Computed values

Formula & Symmetry & System & Method & Remark & Result & experimental value \\
\hline
marcasite-type RuTe2 & Pnnm & Ta substituting for Ru, 1 in 8 & PET-OMat-S (machine-learned potential) & - & substitution energy 1.44 eV & - \\
gamma′-Ni$_{3}$Ga & - & Bi on the Ga site, 1 out of 8 & PBE & - & lattice constant a 3.618 Å; mean distance from the doped site to its 12 nearest neighbours 2.647 Å; change in volume per atom 2.803 % & - \\
tetragonal Pd1 Pt1 Si1(100) slab & I-4m2 & slab thickness = 6.0 Å & MACE-MPA-0 (machine-learned potential) & doubtful & surface energy 1.29 J/m² & - \\
rhombohedral C1 Ge3 & R3m & - & PBE & - & formation energy 0.56 eV per atom & - \\
chalcopyrite BeSnAs$_{2}$ & - & - & RPBE & - & calculated widest gap near the Fermi level 0.810 eV; calculated gap between filled and empty levels 0.810 eV & - \\
Ge3Si & P3m1 & (11-20) surface, 6.0 Å film, hydrogen-capped & PET-OMAD-S (machine-learned potential) & - & surface energy relative to the bulk and H2 molecules 0.271 J/m² & - \\
B2 Cr1 & - & (11-20)-oriented film, ≈7 Å thick, Cr → Mo substitution at the outermost Cr sites & LDA & doubtful & work function 5.43 eV & - \\
orthorhombic Sb$_{2}$O$_{3}$(001) slab & Pccn & slab thickness = 8.1 Å & PBEsol+D3(BJ) & - & ionization potential 5.60 eV & - \\
rhombohedral Cr1 Na1 Se2 & R-3m & neutral Cr vacancy, 28-atom host supercell, chemical potentials taken from the elemental phases & PET-OMat-S (machine-learned potential) & - & formation energy 2.90 eV & - \\
trigonal Li$_{2}$ZrF$_{6}$ & - & - & PBEsol & - & volume 11.0 Å³ per atom & volume = 11.12 Å³/atom (diffraction) \\
orthorhombic Ge1 La1 Pt2 Si1(010) slab & Pmm2 & slab thickness = 6.5 Å & r2SCAN & - & work function 4.03 eV & - \\
orthorhombic Ca1 Sn1(010) slab & Cmcm & slab thickness = 5.6 Å & LDA & - & density of states within about 0.2 eV of the Fermi level 0.435 states/eV per atom & - \\
rosiaite-type SrSb$_{2}$O$_{6}$ & - & neutral Sr self-interstitial, 27-atom host supercell, chemical potentials taken from the elemental phases & r2SCAN & doubtful: it includes the strain energy of another functional's geometry & formation energy -0.62 eV & - \\
HfGeO4 & Cmmm & (100) surface, 9.9 Å film & PBE & - & electron affinity 7.03 eV & - \\
TaW & - & (100) film, about 11 Å thick, with Al for the outermost W & r2SCAN & - & density of states within about 0.2 eV of the Fermi level 0.636 states/eV per atom & - \\
orthorhombic Ge2 Ni1 Pd1(100) slab & Pmn2$_{1}$ & slab thickness = 3.6 Å & PBE & - & mean distance to the nearest neighbour 2.478 Å; distance between the film's outermost nuclei 2.726 Å; shortest distance between two atoms 2.478 Å & - \\
hexagonal Co1 Cu1(11-20) slab & P-6m2 & slab thickness = 6.1 Å & PBEsol & - & net magnetic moment 0.85 μB per atom & - \\
monoclinic Se4 Sn1 Ti1 & P2/m & 2D slab, 2L & LDA & - & work function 5.93 eV & - \\
Ga2SeS & P63mc & sheet, 2 layers & r2SCAN+D3(BJ) & doubtful & ionization potential 5.73 eV & - \\
4H-SnS$_{2}$ & - & 2D slab, 2L & PBE+D3(BJ) & - & mean distance to the nearest neighbour 2.580 Å; height between the outermost atoms 8.820 Å; mean spacing of the layers 5.856 Å & - \\
monoclinic Se3 Te1 W2 & C2/m & - & PBE+D3(BJ) & - & calculated smallest direct gap 1.096 eV & - \\
CdI2-type MgBr$_{2}$ & P-3m1 & S on the Br site, 1-in-18 doping, with -0.5% equibiaxial strain parallel to (0001) & HSE06+D3(BJ) & - & calculated widest gap near the Fermi level 3.584 eV; calculated gap between filled and empty levels 1.967 eV; net spin moment of the cell 1 μB; largest spin moment on one atom 0.490 μB & undoped MgBr2 (P-3m1): band gap = 8.2 eV \\
monoclinic Li2 Si3 Zn1 & Cm & Al on the Si site (next to 3 Li and 4 Si), 1 out of 12 & PBE & - & density of states within about 0.4 eV of the Fermi level 0.153 states/eV per atom & - \\
trigonal C4 Si3 Sn1 & P3m1 & Sc on the Sn site, +1.5% biaxial strain in the (0001) plane (indexed on the ordered cell), 1 in 4 & PBE & doubtful: the moment doesn't fit the electron count, so bands are partly filled on this k-mesh & net spin moment of the cell 0.744 μB; largest spin moment on one atom 0.069 μB & - \\
Hf2ZrTiS8 & P2/m & - & r2SCAN+D3(BJ) & - & energy of mixing from HfZrS4 and HfTiS4 in the P-3m1 structure 2.882 meV/atom & - \\
trigonal Al3 In1 P4(11-20) slab & P3m1 & slab thickness = 4.0 Å & PBE & - & surface energy 0.59 J/m² & - \\
monoclinic Ge2 S1 Te1(010) slab & Cm & slab thickness = 6.0 Å & HSE06@PBE & - & calculated smallest direct gap 1.494 eV & - \\
diamond cubic Si & Fd-3m & (110) surface, 13.6 Å film, hydrogen-capped & HSE06 & - & electron affinity 3.48 eV & - \\
hexagonal Au1 Cu1 La1 O4 Y1 & P-6m2 & Mn on the Cu site, 1 out of 6 & PBEsol+U & - & net spin moment of the cell 4 μB; largest spin moment on one atom 4.075 μB & - \\
tetragonal La1 Ru1 Si1 & P4/nmm & Ni on the Ru site, 1 out of 8 & PBEsol & - & substitution energy 0.16 eV & - \\
In2NP & P3m1 & (11-20) surface, 5.7 Å film & PBEsol & - & mean distance to the nearest neighbour 2.208 Å; distance between the film's outermost nuclei 4.667 Å; shortest distance between two atoms 2.064 Å & - \\
B6N3As2P & P31m & - & LDA & - & highest zone-centre vibration of the computed cell 979.7 cm⁻¹; energy of mixing from B2NP and B2NAs in the P3m1 structure -0.975 meV/atom & - \\